Calculated properties

When Ag2CuSn (Pmm2) is calculated with PET-OMAD-S (machine-learned potential), the E_f is 0.01 eV/atom. We ran rev-vdW-DF2 on CrSBr (Pmmn) (uniaxial [001] strain of +1.6%, laterally clamped) and found that its max. atomic spin moment m_s is 2.887 μ_B, its elastic strain energy is 0.238 meV atom⁻¹ and its uniaxial stress (tension positive) is 0.345 GPa. Measurements on unstrained CrSBr (orthorhombic FeOCl-type, Pmmn) find an ordered moment of 3.09 μB (for Cr, 1.8 K, neutron powder diffraction). When InB3N2As2 (R3m) is calculated with DFT (PBEsol), the volume per atom is 12.3 Å3/atom. We ran PET-MAD-S 1.6+D3(BJ) (machine-learned potential) on a sheet of WO2 and found that its average in-plane Young's modulus Y_2D is 232.6 N/m.